Simulation summary

pyrochlore Mn$_2$O$_7$Sb$_2$ was studied in PBEsol (remark: not the ground state), where its volume equals 11 Å³/atom. When Mn2O7Sb2 (P3121) is measured, the volume is 11.80 Å³/atom (diffraction).

Within PBE+D3(BJ), Hf2ZrSe6 (P-3m1) (-0.8% biaxial strain in the (0001) plane) is found to have a volume of 24 Å³/atom.

Within LDA, Ag$_2$CoSn (Fm$\bar{3}$m) is found to have a volume of 16 Å³/atom.

Within PBEsol, TlLi3Se2 (Cmme) is found to have a volume of 31 Å³/atom.

chromium phosphide (P6$_3$/mmc) was studied in PBE, where its volume equals 12 Å³/atom. Measurements on CrP (Pnma) find a volume of 12.47 Å³/atom (diffraction).

Within PBEsol, CoNiPt$_2$ (Cm) (-1.5% uniaxial strain parallel to [100]) is found to have a volume of 13 Å³/atom.

Within r2SCAN, cubic perovskite CaO$_3$V (at 6 gigapascals) is found to have a volume of 11 Å³/atom.

delafossite silver indium oxide (R$\bar{3}$m) was studied in PET-OMat-S+D3(BJ) (machine-learned potential), where its volume equals 15 Å³/atom. Experimentally, it has a volume of 14.63 Å³/atom (diffraction).

Within PBE, BaO$_6$SrZr$_2$ (Cmcm) is found to have a volume of 15 Å³/atom.

Ba$_2$MnO$_6$Ti (Fm$\bar{3}$m) was studied in SevenNet-l3i5 (machine-learned potential) (remark: not the ground state), where its volume equals 13 Å³/atom.

Within r2SCAN, C$_3$CrMoTa (P3m1) is found to have a volume of 10 Å³/atom.

Pt$_2$S$_2$SeTe (C2/m) (+1% uniaxial strain parallel to [010]) was studied in r2SCAN+D3(BJ), where its volume equals 22 Å³/atom.

Within MACE-MPA-0 (machine-learned potential), Co$_3$GeHf$_3$Si$_2$ (P$\bar{6}$) is found to have a volume of 15 Å³/atom.

CuAu-ordered GaInP$_2$ was studied in PBE+D3, where its volume equals 23 Å³/atom.

Within PBEsol, Hf3CN2 (P6322) (+1.6% biaxial strain in the (0001) plane) is found to have a volume of 12 Å³/atom.

yttrium orthoaluminate (R$\bar{3}$c) was studied in PBE, where its volume equals 10 Å³/atom. In experiments on YAlO3 (P63/mmc), the volume is 12.34 Å³/atom (diffraction).

orthorhombic platinum silicide was studied in PET-MAD-S 1.6 (machine-learned potential), where its volume equals 15 Å³/atom. In experiments on it, the volume is 14.95 Å³/atom (diffraction).

Within PET-OMat-S (machine-learned potential), Hf$_6$O (P$\bar{3}$1c) is found to have a volume of 20 Å³/atom.

AlGa$_7$P$_8$ (P$\bar{4}$m2) was studied in MACE-MPA-0 (machine-learned potential), where its volume equals 21 Å³/atom.

CdS$_2$Zn (P3m1) was studied in PBEsol, where its volume equals 22 Å³/atom.

Within r2SCAN, t-tellurium is found to have a volume of 36 Å³/atom. In the lab, Te (P3221) shows a volume of 34.00 Å³/atom (diffraction).

Within optB88-vdW, Pd5AuSn2 (Amm2) (at 12 GPa) is found to have a volume of 16 Å³/atom.

C$_2$N$_3$Nb$_5$ (R$\bar{3}$m) (-1% (10$\bar{1}$0) biaxial strain) was studied in PBE, where its volume equals 11 Å³/atom.

Within SevenNet-l3i5 (machine-learned potential), Cr3Fe3Ir2 (P-6m2) is found to have a volume of 12 Å³/atom.

Ag$_2$FI (R$\bar{3}$m) was studied in PBE, where its volume equals 21 Å³/atom.

Ba$_2$O$_9$PbZr$_3$ (P4/mmm) was studied in PET-MAD-S 1.6 (machine-learned potential), where its volume equals 15 Å³/atom.

TiTaNbCo9 (P4mm) (+1.6% biaxial strain in the (001) plane) was studied in PET-OMAD-S (machine-learned potential), where its volume equals 12 Å³/atom.

Fe$_2$Ni$_9$Pt (P4/mmm) was studied in MACE-MPA-0 (machine-learned potential), where its volume equals 12 Å³/atom.

Within EAM (force field), CoAg (Pm-3m) is found to have a volume of 14 Å³/atom.

Within rev-vdW-DF2, FeSe (Cmme) (+3% uniaxial strain along [010]) is found to have a volume of 19 Å³/atom. When unstrained FeSe (P4/nmm) is measured, the volume is 19.65 Å³/atom (293 K, diffraction).

Ag$_7$CuO$_4$ (R$\bar{3}$m) (+2% (10$\bar{1}$0) biaxial strain) was studied in CHGNet 0.3.0 (machine-learned potential), where its volume equals 18 Å³/atom.

Hf2Zr (P-3m1) (at 1 GPa) was studied in PBE, where its volume equals 23 Å³/atom.